In the lab, unstrained La2O2S (P-3m1) shows a volume of 19.70 Å³/atom (diffraction). Within PET-OMAD-S+D3(BJ) (machine-learned potential), hexagonal lanthanum oxysulphide (+3% (0001) biaxial strain) is found to have a cell volume per atom of 19.7 Å^3/atom.

When unstrained Li2CN2 (I4/mmm) is measured, the volume is 11.78 Å³/atom (diffraction). Within r²SCAN, Li2CN2 (I4/mmm) (-1.5% biaxial strain in the (001) plane) is found to have a cell volume per atom of 11.3 Å^3/atom.

trigonal InAuPdSn (P3m1, No. 156) was studied in PBE, where its cell volume per atom equals 21.9 Å^3/atom.

Within PET-OMAD-S (machine-learned potential), trigonal B3AlP4 (P3m1, No. 156) is found to have a cell volume per atom of 13.4 Å^3/atom.

Experimentally, unstrained LiNbS2 (P63/mmc) has a volume of 15.49 Å³/atom (diffraction). 2H-LiNbS2 (P63/mmc) (-1.5% uniaxial strain along [0001]) was studied in PET-MAD-S 1.6 (machine-learned potential), where its cell volume per atom equals 15.7 Å^3/atom.

Within AM05, trigonal InAlN2 (P3m1, No. 156) (-1.6% (0001) biaxial strain) is found to have a cell volume per atom of 12.7 Å^3/atom.

Experimentally, unstrained KO3Br (R3m) has a volume of 16.95 Å³/atom (diffraction). rhombohedral KO3Br (R3m, No. 160) (+3.6% (0001) biaxial strain) was studied in SevenNet-0 (machine-learned potential), where its cell volume per atom equals 19.1 Å^3/atom.

In experiments on ZnSe (F-43m), the volume is 22.55 Å³/atom (diffraction). Within PBEsol, zinc monoselenide (ZnSe) is found to have a cell volume per atom of 22.4 Å^3/atom.